First-principles data

Task: estimate the r2SCAN+rVV10 result for La2CuSbS5 [#62].
Answer: E_form -1.52 eV atom⁻¹

Task: estimate the r²SCAN result for Cs5SnP3 [#62].
Answer: E_form -0.47 eV atom⁻¹

Task: estimate the r²SCAN result for Ca2PdV2O8 [#2].
Answer: E_form -2.64 eV atom⁻¹

Task: estimate the r²SCAN result for PbMg2O4 [Pbam].
Answer: E_form -2.05 eV atom⁻¹

Task: estimate the r²SCAN result for ScAu4 [#87].
Answer: E_form -0.58 eV atom⁻¹
Experiment gives ScAu4 (I4/m) a formation enthalpy of -286.5 kJ/mol, or -0.5939 eV/atom (high-temperature direct synthesis calorimetry).

Q: What does r²SCAN give for LaAu2Hg3 [#191]?
A: The E_form is -0.33 eV atom⁻¹.

Task: estimate the r²SCAN result for Sc5Ta2B12 [#12].
Answer: E_form -0.90 eV atom⁻¹

Q: What does r²SCAN give for Fe2NiH [#71]?
A: The E_form is 0.02 eV atom⁻¹.

Q: What does r²SCAN give for NaMg5CdInO8 [#6]?
A: The E_form is -2.33 eV atom⁻¹.

Q: What does r²SCAN give for Cs2RbGaOS2 [P21/c]?
A: The E_form is -1.50 eV atom⁻¹.

Q: What does r²SCAN give for Mg4Hf3Zr9C3N13 [R3m]?
A: The E_form is -1.66 eV atom⁻¹.

Q: What does r2SCAN+rVV10 give for (ClF2)(AsF6) [#15]?
A: The E_form is -1.70 eV atom⁻¹.

Task: estimate the r2SCAN+U result for RbCrV3O8 [#8].
Answer: E_form -2.44 eV atom⁻¹

Q: What does GGA-PBEsol give for FeBe4Al [#216]?
A: The E_form is -0.24 eV atom⁻¹.

Task: estimate the r²SCAN result for BaS9 [#5].
Answer: E_form -0.47 eV atom⁻¹

Q: What does r²SCAN give for SrThRu8P24 [#200]?
A: The E_form is -0.73 eV atom⁻¹.